* NdScTe₃ (Cmcm): DFT (LDA) (remark: 4f levels left out) theoretical band gap 0.00 eV
* LiSrBr₂Cl (Pnma): r2SCAN+rVV10 theoretical band gap 5.72 eV
* fluorite CaF₂: DFT-HSE06 theoretical band gap 9.53 eV [lab value: band gap 12.0 eV]
* BaTiO₃ (P6₃/mmc), NSP calculation: r2SCAN+rVV10 theoretical band gap 2.23 eV [lab value: BaTiO3 (perovskite): band gap 3.2 eV (approximate, undoped)]
* Li2MgOF2 (I4/mmm): DFT-r2SCAN theoretical band gap 6.44 eV
* Ir₂AgZn₂B₂ (I4/mmm): DFT-r2SCAN theoretical band gap 0.00 eV
* β-AgAlO₂: DD-r2SCANH with spin-orbit coupling theoretical band gap 3.48 eV [lab value: band gap 2.95 eV (orthorhombic β)]
* H₂O ice X: DFT-HSE06 theoretical band gap 8.10 eV [lab value: H2O (ice, P63/mmc): optical gap 7.4 eV (ultraviolet absorption edge)]
* Na₂GeTeO₆ (R3): DFT-HSE06 theoretical band gap 4.94 eV
* GaAlSeS₂ (P3̄m1): r2SCAN+rVV10 theoretical band gap 2.00 eV
* Hf(HPO3)2 (P21/c): DD-r2SCANH with spin-orbit coupling theoretical band gap 9.88 eV
* TlSi₂P₂ (C2/m): DFT-HSE06 theoretical band gap 0.19 eV